compound; space group; theory; remark; result; lab value
tetragonal DyO4V; No. 141; PBEsol; -; "ρ_calc 5.835 g/cm^3; average nearest-neighbor distance ⟨dNN⟩ 1.806 Å; lattice constant a 7.121 Å; c lattice constant 6.229 Å; average bond length from Dy to its 8 closest atoms 2.354 Å"; a = 7.12, c = 6.29 Å (powder XRD)
orthorhombic C2Co2Cr3FeY2; No. 69; PBEsol; not the ground state; "ρ_calc 7.203 g/cm^3; average nearest-neighbor distance ⟨dNN⟩ 2.126 Å; lattice constant a 7.776 Å; b-axis lattice constant 7.906 Å; c lattice constant 7.973 Å; average bond length from Fe to its 2 closest atoms 1.941 Å"; -
monoclinic Ba2S3Se3Y4; No. 12; r2SCAN; -; "ρ_calc 5.195 g/cm^3; average nearest-neighbor distance ⟨dNN⟩ 2.889 Å; lattice constant a 22.13 Å; b-axis lattice constant 4.113 Å; c lattice constant 7.148 Å; interaxial angle β in the conventional cell 108.8 degrees"; -
monoclinic Ag2AlGaSe4; No. 7; HSE06; -; "ρ_calc 5.207 g/cm^3; average nearest-neighbor distance ⟨dNN⟩ 2.464 Å; lattice constant a 6.793 Å; b-axis lattice constant 6.996 Å; c lattice constant 10.82 Å; interaxial angle β in the conventional cell 128.8 degrees"; -
Sr3CaZr4N8; C2/m; r2SCAN; -; "ρ_calc 5.668 g/cm^3; average nearest-neighbor distance ⟨dNN⟩ 2.336 Å; lattice constant a 9.688 Å; b-axis lattice constant 9.690 Å; c lattice constant 6.795 Å; interaxial angle β in the conventional cell 134.2 degrees"; -
monoclinic Co5CuNi5; No. 8; PBEsol; -; "ρ_calc 9.393 g/cm^3; average nearest-neighbor distance ⟨dNN⟩ 2.427 Å; lattice constant a 12.52 Å; b-axis lattice constant 3.472 Å; c lattice constant 5.503 Å; interaxial angle β in the conventional cell 105.5 degrees"; -
Rb3K3Cd6As5P; P31m; HSE06; -; "ρ_calc 4.305 g/cm^3; average nearest-neighbor distance ⟨dNN⟩ 2.961 Å; lattice constant a 7.844 Å; c lattice constant 10.52 Å; average bond length from P to its 3 closest atoms 2.553 Å; average bond length from As to its 3 closest atoms 2.628 Å"; -
CSi2Ge; Pmn21; r2SCAN; -; "ρ_calc 3.802 g/cm^3; average nearest-neighbor distance ⟨dNN⟩ 1.955 Å; lattice constant a 3.455 Å; b-axis lattice constant 5.026 Å; c lattice constant 7.085 Å; mean Si NN distance 1.951 Å"; -
orthorhombic ordered Ta0.75Nb0.25S2; No. 71; r2SCAN; -; "ρ_calc 6.104 g/cm^3; average nearest-neighbor distance ⟨dNN⟩ 2.416 Å; lattice constant a 6.718 Å; b-axis lattice constant 8.493 Å; c lattice constant 8.507 Å; average bond length from Nb to its 6 closest atoms 2.460 Å"; -
orthorhombic AgO2Rb2STl3; No. 25; r2SCAN; -; "ρ_calc 5.954 g/cm^3; average nearest-neighbor distance ⟨dNN⟩ 2.545 Å; lattice constant a 5.131 Å; b-axis lattice constant 5.407 Å; c lattice constant 9.610 Å; average bond length from Rb to its 2 closest atoms 2.765 Å"; -
monoclinic CoFeGe2Sc4Si2; No. 8; r2SCAN; -; "ρ_calc 5.024 g/cm^3; average nearest-neighbor distance ⟨dNN⟩ 2.480 Å; lattice constant a 9.892 Å; b-axis lattice constant 3.964 Å; c lattice constant 9.534 Å; interaxial angle β in the conventional cell 118.7 degrees"; -
cubic Co4Mn3Ti; No. 229; r2SCAN; doubtful; "ρ_calc 7.749 g/cm^3; average nearest-neighbor distance ⟨dNN⟩ 2.499 Å; lattice constant a 5.771 Å; average bond length from Ti to its 8 closest atoms 2.499 Å; average bond length from Mn to its 8 closest atoms 2.499 Å"; -
monoclinic HfTe8TiWZr; No. 5; r2SCAN+rVV10; -; "ρ_calc 7.439 g/cm^3; average nearest-neighbor distance ⟨dNN⟩ 2.789 Å; lattice constant a 13.52 Å; b-axis lattice constant 7.631 Å; c lattice constant 6.587 Å; interaxial angle β in the conventional cell 90.22 degrees"; -
rhombohedral S3SnZn; No. 148; HSE06+D3; -; "ρ_calc 4.308 g/cm^3; average nearest-neighbor distance ⟨dNN⟩ 2.331 Å; lattice constant a 6.356 Å; c lattice constant 18.53 Å; average bond length from Sn to its 6 closest atoms 2.547 Å"; -
tetragonal Hf6MnPd4Ti; No. 107; r2SCAN; "not the ground state; doubtful"; "ρ_calc 12.04 g/cm^3; average nearest-neighbor distance ⟨dNN⟩ 2.803 Å; lattice constant a 4.587 Å; c lattice constant 20.96 Å; average bond length from Ti to its 14 closest atoms 3.017 Å; average bond length from Mn to its 14 closest atoms 3.020 Å"; -
rhombohedral Al9Co4Ni2; No. 146; r2SCAN; -; "ρ_calc 4.932 g/cm^3; average nearest-neighbor distance ⟨dNN⟩ 2.406 Å; lattice constant a 6.907 Å; c lattice constant 14.57 Å; average bond length from Co to its 11 closest atoms 2.515 Å; average bond length from Ni to its 11 closest atoms 2.529 Å"; -